Computed values

Formula & Symmetry & System & Theory & Remark & Result & measured \\
\hline
ordered Sc$_{0.5}$Al$_{0.5}$N & R$\bar{3}$m & mercury replacing aluminum ($\mathrm{Hg_{Al}}$), 1 in 8 & DFT-r2SCAN & - & M$_{tot}$ per cell 1 μ_B; highest spin moment of any atom 0.141 μ_B & - \\
tetragonal gamma-LiAlO$_2$ & - & neutral missing oxygen atom ($\mathrm{V_{O}}$), 32-atom cell & HSE06@PBE & - & theoretical largest energy gap near the Fermi level 4.610 eV; theoretical gap between the highest occupied and lowest unoccupied levels 4.610 eV & - \\
hexagonal GeSb$_4$Te$_7$ & P$\bar{3}$m1 & bismuth replacing antimony ($\mathrm{Bi_{Sb}}$) (site 1 of 2), 1 in 16 & rev-vdW-DF2 & - & ΔE$_{sub}$ -0.2 eV & - \\
ordered Hf$_{0.5}$Zr$_{0.5}$N & P4/mmm & (110) surface plane, 4.6 Å film & PET-MAD-S 1.6 (machine-learned potential) & - & E$_{surf}$ 1.6 J/m^2 & - \\
Sn$_2$PbSeTe$_2$ & P3m1 & neutral lead-on-tin antisite defect ($\mathrm{Pb_{Sn}}$) (next to 6 Te), 24-atom cell, from the pure elements & LAK & doubtful: it includes the strain energy of another functional's geometry & defect formation enthalpy ΔH$_f$ -0.5 eV & - \\
SnGeSi2O8 & C2 & - & SevenNet-l3i5+D3(BJ) (machine-learned potential) & - & maximum zone-centre vibrational frequency of the computational cell 1149 cm⁻¹ & - \\
Li$_4$WO$_4$ & I4/m & (101) surface plane, 8.7 Å film & DFT-PBEsol & - & EA 2.1 eV & - \\
Bi$_3$SbSeTe$_5$ & Cm & sheet, 2 layers & r²SCAN+rVV10 & - & cleavage energy 0.3 J/m^2 & - \\
MgCdHgTe$_3$ & Imm2 & - & GLLB-SC & - & directional harmonic mean hole mass ⟨1/m$_h$*⟩⁻¹ 0.238 m_0 & - \\
GeSi$_5$C$_6$ & P3m1 & - & revPBE+D3(BJ) & - & theoretical largest energy gap near the Fermi level 1.988 eV; theoretical gap between the highest occupied and lowest unoccupied levels 1.988 eV & - \\
CoNiSi$_4$ & R$\bar{3}$m & neutral missing cobalt atom ($\mathrm{V_{Co}}$), 24-atom cell & vdW-DF-cx & - & density of electronic states g(E) within roughly 0.4 eV on either side of the Fermi level 0.248 states/eV per atom & - \\
PdAuIn$_4$Sb$_4$ & C222 & (010) surface plane, 11.8 Å film & DFT-PBEsol & - & E$_{surf}$ 0.4 J/m^2 & - \\
PAsO4 & Pnma & V substituting for P, 1 in 8 & r²SCAN+D3(BJ) & - & cell length a 8.360 Å; unit cell dimension b 5.096 Å; lattice constant c 7.165 Å; ⟨d⟩ from the doped site to its 4 NNs 1.708 Å; relative change in mean atomic volume 1.714 % & - \\
Ca$_2$NCl & P$\bar{3}$m1 & carbon replacing nitrogen ($\mathrm{C_{N}}$), 1 in 9 & DFT-PBE & - & M$_{tot}$ per cell 1 μ_B; highest spin moment of any atom 0.556 μ_B & - \\
SiO$_2$ & Cc & (010) surface plane, 13.2 Å film & DFT-PBE & - & mean nearest-neighbor separation 1.593 Å; extent of the slab's atomic coordinates along the surface normal 12.12 Å; minimum interatomic distance 1.535 Å & - \\
rock-salt MgS & Fm$\bar{3}$m & - & AM05 & - & formation energy per atom -1.5 eV per atom & formation enthalpy = -348 kJ/mol, or -1.8 eV/atom (niningerite, 298.15 K) \\
ZnV$_2$O$_6$ & C2 & neutral missing oxygen atom ($\mathrm{Va_{O}}$) (site 3 of 3), 36-atom cell & PBE+U & - & M$_{tot}$ per cell 1.999 μ_B; highest spin moment of any atom 0.986 μ_B & - \\
NaLiNb$_2$O$_6$ & R3 & - & DFT (LDA) & - & formation energy per atom -2.9 eV per atom & - \\
Hf$_2$VC$_3$ & P2/m & - & DFT (LDA) & - & density of electronic states g(E) within roughly 0.4 eV on either side of the Fermi level 0.351 states/eV per atom & - \\
BaSrTi2O6 & R3m & As substituting for O (6-fold site), 1 in 18 & MACE-MPA-0 (machine-learned potential) & - & ΔE$_{sub}$ 7.3 eV & - \\
CsOs$_2$O$_6$ & I4$_1$/amd & hydrogen replacing oxygen ($\mathrm{H_{O}}$), 1 in 24 & DFT-r2SCAN & - & ΔE$_{sub}$ 2.3 eV & - \\
LiZnN & F-43m & (110) surface, 7.0 Å film & HSE06@PBE & - & EA 2.3 eV & - \\
hexagonal InN & - & - & PET-OMat-S (machine-learned potential) & - & formation energy per atom 0.0 eV per atom & formation enthalpy = -4.8 kcal/mol (298 K) \\
ordered Mg$_{0.5}$Zn$_{0.5}$Se & R$\bar{3}$m & lithium replacing zinc ($\mathrm{Li_{Zn}}$), 1 in 7 & DFT-r2SCAN & - & theoretical largest energy gap near the Fermi level 1.172 eV; theoretical gap between the highest occupied and lowest unoccupied levels 0.000 eV & - \\
Bi$_2$O$_2$IBr & Pmn2$_1$ & - & DFT-PBEsol & - & theoretical VBM–CBM gap 2.1 eV & Bi2O2IBr (alloy, P4/nmm): band gap = 1.86 eV (optical absorption edge) \\
AlCu & P4/mmm & neutral hydrogen at an interstitial site ($\mathrm{H_{i}}$), 32-atom cell, Al-rich & DFT-r2SCAN & - & defect formation enthalpy ΔH$_f$ 1.2 eV & - \\
InGaPAs & R3m & neutral hydrogen at an interstitial site ($\mathrm{H_{i}}$), under -0.75% of biaxial strain in the (0001) plane (on the ordered crystal's own axes), 28-atom cell, from the pure elements & revPBE+D3(BJ) & doubtful: it includes the strain energy of another functional's geometry & defect formation enthalpy ΔH$_f$ 1.5 eV & - \\
Al$_6$N$_5$P & Cm & neutral missing aluminum atom ($\mathrm{V_{Al}}$) (site 2 of 6), 36-atom cell & DFT-r2SCAN & - & largest atomic shift in the host crystal 0.545 Å & - \\
ordered In$_{0.75}$Ga$_{0.25}$P & P$\bar{4}$3m & - & DFT-PBEsol & - & theoretical VBM–CBM gap 0.8 eV & In0.75Ga0.25P (P63mc): band gap = 1.6 eV (nanostructure, 10 K, photoluminescence assigned to band-to-band emission) \\
ordered Cd$_{0.2}$Zn$_{0.8}$S & I$\bar{4}$m2 & (100) surface plane, 7.8 Å film & DFT-PBE & - & EA 3.9 eV & - \\
CuCrS$_2$ & R3m & (11$\bar{2}$0) surface plane, 3.5 Å film & vdW-DF2 & - & net magnetic moment μ 0.8 μB per atom & - \\
corundum-type In$_2$O$_3$ & - & - & DFT-r2SCAN & - & atomic volume 13 Å³ per atom & volume = 12.61 Å³/atom (diffraction) \\